Calculated properties

According to hybrid DFT (HSE06), RhBiO3 (Pnma) has a calculated Eg of 1.7 eV. In the lab, it shows a band gap of 1.3 eV (powder, diffuse reflectance). At the hybrid DFT (HSE06) level, Ga2CaP2 (P63/mmc) shows a calculated Eg of 0.8 eV. According to hybrid DFT (HSE06), half-Heusler YNiBi (F-43m) has a calculated Eg of 0.3 eV. At the DFT (r2SCAN) level, SnIn2HgAu2 (R3m) shows a calculated Eg of 0.0 eV. At the DFT (r2SCAN) level, PbMnO4B (Pnma) shows a calculated Eg of 0.7 eV. According to hybrid DFT (HSE06), Al2TcCl6 (Fm-3m) has a calculated Eg of 2.1 eV. According to hybrid DFT (HSE06), Pb3GeS4 (Pmn21) has a calculated Eg of 1.3 eV. At the DFT (r2SCAN) level, Fe8C (I4/mmm) shows a calculated Eg of 0.0 eV. At the DFT (r2SCAN) level, PtAs (P21/c) shows a calculated Eg of 0.0 eV. At the an optimally tuned hybrid with spin-orbit coupling level, NaGeTe2 (P-1) shows a calculated Eg of 1.6 eV. According to HSE06 with spin-orbit coupling, Ti2HfN4 (Cmcm) has a calculated Eg of 0.0 eV. According to hybrid DFT (HSE06), FeAs2O6 (P-31m) has a calculated Eg of 2.4 eV.